{"formula": "cubic MgOSc₃", "sg": "Pm3̄m, No. 221", "xc": "SevenNet-0 (machine-learned potential)", "volume per atom [Å³ per atom]": 17.4}
{"formula": "rhombohedral ordered Hf₀.₇₅Ti₀.₂₅S₂", "sg": "R3̄m, No. 166", "xc": "LDA", "volume per atom [Å³ per atom]": 20.7}
{"formula": "tetragonal HfO₈Ta₃", "sg": "I4/mmm, No. 139", "xc": "SevenNet-l3i5 (machine-learned potential)", "remark": "doubtful: the cell's symmetry or starting geometry may have kept it from a lower structure", "volume per atom [Å³ per atom]": 10.6}
{"formula": "trigonal Se₈SnVW₂", "sg": "P3m1, No. 156", "xc": "rev-vdW-DF2", "volume per atom [Å³ per atom]": 21.9}
{"formula": "tetragonal Ca₂Ge₃InIr₄", "sg": "P4̄m2, No. 115", "xc": "r2SCAN", "volume per atom [Å³ per atom]": 18.7}
{"formula": "tetragonal BNi₄Pb", "sg": "P4/mmm, No. 123", "xc": "r2SCAN", "volume per atom [Å³ per atom]": 12.8}
{"formula": "orthorhombic cesium lead bromide", "xc": "PBEsol", "volume per atom [Å³ per atom]": 36.7, "lab value": "volume 39.83 Å³/atom (diffraction)"}
{"formula": "trigonal BiInNiPd₃", "sg": "P3m1, No. 156", "xc": "PBEsol", "volume per atom [Å³ per atom]": 16.5}
{"formula": "ZrTa2Fe3", "sg": "P4/mmm", "case": "spins alternating (100) planes", "xc": "r2SCAN", "volume per atom [Å³ per atom]": 14.9}
{"formula": "CoGe2", "sg": "I4/mmm", "xc": "WC", "volume per atom [Å³ per atom]": 14.1}
{"formula": "monoclinic O₃PdTe", "sg": "P2₁/m, No. 11", "xc": "rev-vdW-DF2", "volume per atom [Å³ per atom]": 15.1}
{"formula": "Hf2Sn2C3O", "sg": "R-3m", "case": "at 15 GPa", "xc": "r2SCAN+SOC", "volume per atom [Å³ per atom]": 12.3}